Calculated properties

Q: What does LDA give for NbMoS4 in P2/m?
A: The E_form is -1.08 eV/atom.

Q: What does PBE+U give for Li2Cu3MnF8 in R-3m?
A: The E_form is -2.24 eV/atom.

Task: estimate the WC result for MnPtNi6 in P4/mmm (remark: doubtful: it includes the strain energy of another functional's geometry).
Answer: E_form -0.05 eV/atom

Q: What does PBEsol give for Ta2Nb3MoC6 in P3m1?
A: The E_form is -0.54 eV/atom.

Task: estimate the PBE result for Mn3ZnN in Pm-3m (remark: not the ground state).
Answer: E_form -0.23 eV/atom

Task: estimate the PET-OMat-S+D3(BJ) (machine-learned potential) result for In2Ga2AsSb3 in Cm.
Answer: E_form -0.09 eV/atom

Task: estimate the PBE result for Co2FeAl in Fm-3m.
Answer: E_form -0.36 eV/atom
In experiments on Co2FeAl (alloy, Pm-3m), the formation enthalpy is -0.2332 eV/atom (298 K, high-temperature direct synthesis calorimetry).

Task: estimate the SevenNet-l3i5 (machine-learned potential) result for HfZrVNb2N5 in Imm2.
Answer: E_form -1.28 eV/atom

Task: estimate the MACE-MPA-0 (machine-learned potential) result for GeBiSbTe4 in I-4m2.
Answer: E_form -0.07 eV/atom

Q: What does r2SCAN give for GdPt2 in Fd-3m (remark: doubtful: it includes the strain energy of another functional's geometry)?
A: The E_form is -1.14 eV/atom.
Experimentally, it has a formation enthalpy of -299.9 kJ/mol (powder, direct synthesis calorimetry).

Q: What does LDA give for ordered GeS0.5Se0.5 in Pmm2?
A: The E_form is -0.27 eV/atom.

Task: estimate the PET-OMat-S (machine-learned potential) result for AgCuRu in P3m1.
Answer: E_form 0.33 eV/atom